DFT results

Q: What does LDA give for Ga₂SeTe (space group P6₃mc) (+3% biaxial strain in the (0001) plane, other dimensions held)?
A: The theoretical band-gap energy is 0.30 eV.
In experiments on GaTe0.5Se0.5 (alloy, monoclinic, C2/m), the band gap is 1.8 eV (nanostructure, photoluminescence).

Q: What does r2SCAN give for titanium orthosilicate (TiSiO₄) (space group P2) (-3.6% uniaxial strain along [010])?
A: The E(ε) − E(0) is 3.724 meV per atom and the σ (uniaxial, tension positive) is -1.992 GPa.

Q: What does PBEsol give for Cu₄OS (space group P4̄3m) (+2% uniaxial strain along [111])?
A: The E(ε) − E(0) is -0.062 meV per atom and the σ (uniaxial, tension positive) is -0.081 GPa.

Task: estimate the WC result for GeSi (space group P3̄m1).
Answer: theoretical band-gap energy 0.00 eV
Experiment gives Si0.5Ge0.5 (alloy, amorphous) an optical gap of 1.45 eV (film, hydrogenated a-Si,Ge:H, about 50 at.% Ge, glow discharge, Tauc plot).

Q: What does rigid-ion Morse (force field) give for Ba3ZrTi2O9 (space group P4/mmm) (-3.6% biaxial strain in the (001) plane)?
A: The E(ε) − E(0) is 36.90 meV per atom and the average in-plane normal stress (+ tensile, − compressive) is -13.02 GPa.

Q: What does SevenNet-0 (machine-learned potential) give for Mo₅N₇W₂ (space group P6̄m2) (-2.25% biaxial strain in the (0001) plane, other dimensions held)?
A: The E(ε) − E(0) is 26.65 meV per atom and the average in-plane normal stress (+ tensile, − compressive) is -19.98 GPa.

Task: estimate the r2SCAN result for MoN₂Ta (space group Pmm2) (remark: doubtful: it includes the strain energy of another functional's geometry).
Answer: ΔEf -0.90 eV/atom

Task: estimate the PBE result for ETO (EuTiO₃) (space group Pm3̄m) (+2% uniaxial strain along [110], other dimensions held) (remark: doubtful).
Answer: N(E) within ~0.2 eV of EF 0.799 states/eV per atom and spin polarisation of the electronic states near the Fermi level 73.78 %

Task: estimate the PBEsol result for HfMo₂TiW₂ (space group Imm2) (+1% biaxial strain in the (001) plane).
Answer: cell length a 5.280 Å, b-axis lattice constant 5.350 Å, unit-cell edge length c 7.360 Å, mass density 12.55 g/cm^3, mean nearest-neighbor separation 2.771 Å and smallest first-neighbour distance of tungsten 2.627 Å

Task: estimate the PET-MAD-S 1.6 (machine-learned potential) result for Al₂LuO₆Y (space group R32) (+1.5% biaxial strain in the (10-10) plane) (remark: doubtful: the cells may differ in a second way, such as a distortion that only some of them made, so their differences needn't come from the stated change).
Answer: E(ε) − E(0) 1.851 meV per atom and average in-plane normal stress (+ tensile, − compressive) 4.045 GPa

Task: estimate the PBE result for FeSi-type GeRu (remark: doubtful: the gap is so narrow that the bands may be crossed or inverted).
Answer: theoretical minimum direct energy gap 0.267 eV
As measured, GeRu (P213) has a band gap of 0.15 eV (B20 cubic, ceramic, electrical resistivity).

Q: What does WC give for Mo₄Nb (space group Fmmm)?
A: The volume is 15.9 Å^3/atom.

Task: estimate the PBEsol result for an atomically thin sheet of cupric bromide (CuBr₂).
Answer: workfunction 6.12 eV

Task: estimate the AM05 result for Br₂CaIRb (space group Pmma) (on the lattice of CsCaBr2I).
Answer: wavenumber of the lowest-lying optical phonon at the Brillouin zone centre (negative if imaginary) -29.98 cm-1

Task: estimate the PBE result for Ga₃LuO₆ (space group Cm) (+2.4% biaxial strain in the (010) plane, other dimensions held).
Answer: mean nearest-neighbor separation 1.932 Å, smallest first-neighbour distance of lutetium 2.147 Å and distance from lutetium to the furthest atom in its first coordination sphere 2.286 Å

Q: What does MACE-MPA-0 (machine-learned potential) give for 4H-germanium carbide?
A: The wavenumber of the lowest-lying optical phonon at the Brillouin zone centre (negative if imaginary) is 108.5 cm-1.

Task: estimate the PBEsol result for PbSeSnTe (space group Pm).
Answer: theoretical band-gap energy 0.00 eV

Task: estimate the LDA result for rutile stannic oxide (space group P4₂/mnm) (+1% biaxial strain in the (001) plane).
Answer: average in-plane normal stress (+ tensile, − compressive) 3.051 GPa

Q: What does GLLB-SC give for Ge₂HfO₈Ti (space group Pm) (remark: doubtful)?
A: The conduction-band effective mass is 6.59 m_0.

Q: What does PBE give for VCrIr2B2 (space group P-62m)?
A: The cell length a is 8.894 Å and the unit-cell edge length c is 2.854 Å.

Q: What does PBEsol give for Al₄CuRh (space group I422) (+1% uniaxial strain along [001]) (remark: doubtful)?
A: The E(ε) − E(0) is 0.864 meV per atom.

Task: estimate the vdW-DF2 result for Al₂In (space group P3̄m1) (remark: doubtful: the k-mesh, or the interpolation on it, may be too coarse).
Answer: N(E) within ~0.2 eV of EF 0.439 states/eV per atom

Task: estimate the HSE03 result for H₃O₉P₃Sc₂ (space group P6₃/m) (+3.6% biaxial strain in the (0001) plane, other dimensions held).
Answer: theoretical band-gap energy 6.24 eV

Task: estimate the PET-OMat-S (machine-learned potential) result for Mo₃N₈Ta₄W (space group C2/m).
Answer: ΔEf -0.74 eV/atom

Q: What does PBEsol give for Al₂Ga₂O₈Si (space group C2/m)?
A: The volume is 9.9 Å^3/atom.

Task: estimate the LDA result for GeSiTi₂ (space group Pmmm) (+1% biaxial strain in the (001) plane) (remark: doubtful).
Answer: E(ε) − E(0) 2.161 meV per atom

Q: What does PW91 give for AgCsO (space group I4/mmm) (started as I-4m2)?
A: The theoretical minimum direct energy gap is 1.459 eV.

Q: What does revPBE give for K₆NbSe₈Ta (space group R3) (remark: doubtful: it includes the strain energy of another functional's geometry)?
A: The ΔEf is -1.09 eV/atom.

Q: What does PBE give for GaAlBi2 (space group P3m1) (-4.5% uniaxial strain along [0001])?
A: The volume is 32.4 Å^3/atom.

Q: What does PBEsol give for cubic zirconium oxysulfide?
A: The volume is 15.3 Å^3/atom.
Measurements on it find a volume of 15.40 Å³/atom (diffraction).

Task: estimate the PBE+D3(BJ) result for GeO₆Si₂ (space group C222) (+2.25% biaxial strain in the (001) plane).
Answer: E(ε) − E(0) 4.110 meV per atom and average in-plane normal stress (+ tensile, − compressive) 2.011 GPa

Q: What does PBE give for NaGdGa6 (space group P4/mmm) (-4.5% biaxial strain in the (110) plane)?
A: The cell length a is 4.286 Å, the unit-cell edge length c is 8.205 Å, the mass density is 6.617 g/cm^3, the mean nearest-neighbor separation is 2.901 Å, the smallest first-neighbour distance of gallium is 2.901 Å and the distance from gallium to the furthest atom in its first coordination sphere is 3.155 Å.